Calculated properties

compound & symmetry & case & functional & result & experiment \\
\hline
h-tungsten trioxide & #191 & - & PET-OMat-S (machine-learned potential) & elastic stiffness coefficient c44 58.13 GPa; Hill-averaged Poisson ratio 0.232; longitudinal wave velocity of the polycrystalline aggregate 7.175 km/s; polycrystalline shear wave velocity 4.237 km/s; ΘD (elastic) 558.7 K & WO3 (phase not stated): Debye temperature = 380 K (1 to 55 K, calorimetric, heat capacity) \\
indium gallium nitride (InGaN2) & #115 & +1% uniaxial strain along [100] & DFT (PBE) & energy relative to the unstrained structure 0.801 meV atom⁻¹; uniaxial tensile stress (negative in compression) 1.890 GPa & - \\
iridium tin oxide (IrSnO4) & #65 & - & DFT (PBE) & theoretical bandgap 0.00 eV & - \\
Pb3ZnSSe3 & #160 & - & revTPSS & theoretical bandgap 1.06 eV & - \\
ZrVMo2 intermetallic & #10 & - & r2SCAN meta-GGA & V/N 16.4 Å3/atom & - \\
SnTiO2S & #123 & - & r2SCAN+rVV10 & theoretical bandgap 0.00 eV & - \\
MoSSe & #164 & - & PET-OMAD-S+D3(BJ) (machine-learned potential) & V/N 17.3 Å3/atom & - \\
GaTaC2 & P3m1 & - & DFT (PBE) & V/N 13.8 Å3/atom & - \\
RhNi2Al3 intermetallic & #164 & - & DFT (PBE) & elastic stiffness coefficient c33 319.9 GPa; elastic stiffness coefficient c44 42.79 GPa; isotropically averaged Drude plasma energy 6.143 eV; ωp (basal plane) 6.052 eV; Drude plasma frequency for light polarized along c 6.322 eV; ρ × λ (directional average) 8.159 10⁻¹⁶ Ω m² & - \\
HfZrGe2O8 & #82 & +1.5% biaxial strain in the (001) plane & HSE06@PBE & theoretical bandgap 5.85 eV & - \\
lithium bismuth oxide (LiBiO2) & #166 & - & SevenNet-l3i5 (machine-learned potential) & V/N 13.8 Å3/atom & LiBiO2 (Ibam): volume = 14.51 Å³/atom (diffraction) \\
Nb2Cd3P4 & P-43m & - & r2SCAN meta-GGA & E_form -0.09 eV/atom & - \\